Calculated properties

YPt2Ga2 [P4/nmm] by TPSS (remark: doubtful: it includes the strain energy of another functional's geometry) => heat of formation -0.94 eV per atom
tetragonal Cd4S2SeTe [I-4] by r²SCAN => heat of formation -0.71 eV per atom
Co2TeSeS2 [Pm], 1 + 1 superlattice by MACE-MPA-0 (machine-learned potential) => θ_D from elastic constants 390.8 K
Ni2PdPtSi2 [P4mm], 1 + 1 superlattice by GGA-PBEsol => heat of formation -0.72 eV per atom
monoclinic CuNi3 [C2/m] by LDA => DOS within ~0.4 eV of E_F 1.427 states/eV per atom, spin polarization near the Fermi level -46.90 %, maximum site-projected spin moment 0.472 μB
rhombohedral WB2 [R-3m] by GGA-PBEsol => volume per atom 9.1 Å^3/atom; vs measured: WB2 (P6/mmm): volume = 8.03 Å³/atom (diffraction)
TaSeS [R3m], 1 + 1 superlattice by SCAN => DOS within ~0.4 eV of E_F 0.476 states/eV per atom
monoclinic ordered Ba0.5Sr0.5S3 [C2], 1/1 SL by PET-MAD-S 1.6 (machine-learned potential) => volume per atom 27.0 Å^3/atom